Computed values

hexagonal CaYPd$_{4}$Zn$_{2}$ (space group P$\bar{6}$m2) | PBEsol | lowest ω$_{opt}$(Γ) (< 0 if imaginary): 59.16 cm^-1 | phonon-limited in-plane resistivity ρ$_{ab}$ at 300 K: 9.996 μΩ·cm | phonon-limited electrical resistivity ρ$_{c}$ at 300 K: 21.07 μΩ·cm | electron-phonon mass enhancement parameter λ: 0.232 | electron mean free path at 300 K: 11.74 nm
HfSSnTe<sub>3</sub> (space group P-1, No. 2) | PET-OMat-S (machine-learned potential) (remark: doubtful: it includes the strain energy of another functional's geometry) | heat of formation: -0.57 eV/atom
hexagonal GaAs (space group P6$_{3}$/mmc) | PET-OMAD-S (machine-learned potential) (remark: without LO-TO splitting) | top zone-centre optical mode: 175 cm^-1; vs experiment: GaAs (F-43m): highest zone-centre phonon = 269.1 cm⁻¹ (polycrystal, 295 K, micro-Raman)
cubic Cs$_{2}$AuBr (space group Fm$\bar{3}$m) | PBEsol | heat of formation: -1.02 eV/atom
WRe3S6Te2 (space group P3m1) | PBEsol+SOC | calculated VBM–CBM gap: 0.00 eV
tetragonal ordered In$_{0.25}$Al$_{0.75}$Sb (space group I$\bar{4}$2m), -2% (100) biaxial strain | PBEsol (remark: doubtful) | static relative permittivity: 14.4
Br2 Cd1 Cl4 Rb1 Sb1 (space group C2) | PET-OMat-S+D3(BJ) (machine-learned potential) | G$_{Hill}$: 4.55 GPa | aggregate Young's modulus Y (VRH): 12.39 GPa | maximum zone-centre vibrational frequency of the computational cell: 232.9 cm^-1 | mixing energy relative to RbCdSbCl$_{6}$ and RbCdSbBr$_{6}$ in the P312 structure: -1.668 meV atom⁻¹ | Poisson's ratio (Voigt–Reuss–Hill average): 0.362 | polycrystalline P-wave velocity: 2.476 km/s
triclinic Ge$_{2}$AlGa$_{3}$O$_{8}$ (space group P1) | r2SCAN (remark: doubtful) | direction-averaged hole mass m$_{h}$ (harmonic mean): 2.067 m0
trigonal CaInAlGe$_{2}$ (space group P3m1) | PBEsol | density ρ: 4.757 g/cm^3 | average nearest-neighbor distance: 2.707 angstrom | cell parameter a: 4.304 angstrom | unit-cell parameter c: 7.118 angstrom | average Ca-site bond length (6 nearest neighbors): 3.033 angstrom
NaK2Rb2F5 (space group C2/m) | PBEsol (remark: doubtful) | direction-averaged hole mass m$_{h}$ (harmonic mean): 2.779 m0
YInCu2O4 (space group P-3m1), 1 + 1 superlattice | PBEsol | B$_{0}$: 130 GPa
hexagonal KLaSe$_{2}$ (space group P6$_{3}$/mmc) | PBEsol | static relative permittivity: 12.6